Task: estimate the PBEsol result for a (100) slab of BaAgGa3 [I4mm] (9.0-Å-thick slab).
Answer: surface energy 0.81 J/m^2

Task: estimate the PBEsol result for Sc4InC2S [P-6m2].
Answer: lowest Γ-point phonon frequency excluding acoustic modes (imaginary reported as negative) 64.07 cm⁻¹

Q: What does r2SCAN give for a (100) slab of Ba2HgPSb [P2_1/m] (7.6-Å-thick slab)?
A: The surface energy is 0.32 J/m^2.

Task: estimate the PBEsol result for the Pb_Ge defect (site 1 of 2) in La8Ge5Te [I-4] (1 in every 10 substituted).
Answer: substitutional energy 0.54 eV

Task: estimate the LDA result for a (101) slab of Hf5PtZn4 [P4/mmm] (6.5-Å-thick slab) (remark: doubtful: it includes the strain energy of another functional's geometry).
Answer: surface energy 2.25 J/m^2

Q: What does AK13 give for CsSrSb [P4/nmm]?
A: The computed VBM–CBM gap is 2.69 eV.

Q: What does PBEsol give for the Ge_V defect in Ca3V2O8 [C2/m] (1 in every 8 substituted)?
A: The computed largest eigenvalue gap in the neighborhood of the Fermi level is 3.277 eV and the computed HOMO-LUMO gap is 0.000 eV.
In experiments on undoped Ca3V2O8 (R3c), the optical gap is 3.55 eV (powder, UV-vis diffuse reflectance onset).

Q: What does vdW-DF3-opt1 give for a (100) slab of RhGeO4 [Cmmm] (12.6-Å-thick slab)?
A: The computed VBM–CBM gap is 0.00 eV.

Task: estimate the r²SCAN+rVV10 result for the Be_Ni defect in Ni2GeO4 [Fd-3m] (1 in every 8 substituted).
Answer: total spin moment per cell 14 μB and max. atomic spin moment m_s 1.672 μB

Task: estimate the PBEsol result for PtPd4Bi [C2/m].
Answer: Debye temperature derived from elastic moduli 222.7 K

Q: What does r2SCAN give for Sb substituting for P (3-fold site) in Sr3Ag2Zn2P4 [P-3m1] (1 in 12)?
A: The lattice parameter a is 4.335 Å, the c is 15.44 Å, the average bond length at the dopant site (3 nearest neighbors) is 2.657 Å and the relative change in mean atomic volume is 2.532 %.

Q: What does BLYP give for a (010) slab of Cs2Cd2SPo2 [C2/m] (4.7-Å-thick slab) (remark: doubtful: it includes the strain energy of another functional's geometry)?
A: The surface energy is 0.21 J/m^2.